{"compound": "cristobalite silicon dioxide", "space_group": "P41212", "method": "PBEsol", "mean atomic volume [Å3/atom]": 14.9, "measured": "volume = 14.11 Å³/atom (10 K, diffraction)"}
{"compound": "hafnium tin oxide (HfSn3O8)", "space_group": "Pmmm", "system": "V_{O}× (site 1 of 4), periodic cell with 24 atoms", "method": "SCAN", "calculated max. energy gap near EF [eV]": 1.179, "calculated gap between the highest occupied and lowest unoccupied levels [eV]": 1.179}
{"compound": "ilmenite-type magnesium metastannate", "space_group": "R-3", "method": "rigid-ion Morse (force field)", "bulk modulus K [GPa]": 150}
{"compound": "Ba2WTeO8", "space_group": "I-4", "method": "PBEsol", "electron band mass [mₑ]": 0.96}
{"compound": "Mg3SSe2", "space_group": "P3m1", "method": "LDA", "remark": "doubtful: it includes the strain energy of another functional's geometry", "formation energy [eV/atom]": -1.31}
{"compound": "antimony sulfide (Sb2S3)", "space_group": "C2/m", "method": "PBE+D3(BJ)", "mean interlayer spacing ⟨d⟩ [angstrom]": 8.930}
{"compound": "iridium(IV) sulfide (IrS2)", "space_group": "Pa-3", "system": "Sb_{Ir}, Sb doping level: 25%", "method": "PBEsol", "density of states within about 0.4 eV of the Fermi energy [states/eV per atom]": 0.519}
{"compound": "CoNiSi4", "space_group": "R-3m", "system": "neutral Co-on-Ni antisite, 24-atom cell", "method": "PBEsol", "density of states within about 0.4 eV of the Fermi energy [states/eV per atom]": 0.230}
{"compound": "Ge2SiC", "space_group": "R3m", "method": "PET-OMAD-S (machine-learned potential)", "mean atomic volume [Å3/atom]": 16.3}
{"compound": "Ga5AlN6", "space_group": "P31m", "method": "MACE-MPA-0 (machine-learned potential)", "mean atomic volume [Å3/atom]": 11.5}
{"compound": "ferroelectric LN(11-20) surface", "system": "10.4 Å thick layer", "method": "PBE", "calculated Eg^dir [eV]": 3.143, "measured": "bulk LiNbO3 (R3c): smallest direct gap = 3.8 eV (single crystal, optical absorption)"}
{"compound": "B1 lead(II) sulfide(110) surface", "system": "10.4 Å thick layer", "method": "r2SCAN", "ionization potential (IP) [eV]": 4.29, "measured": "PbS (Fm-3m): ionisation energy = 5 eV (photoemission threshold)"}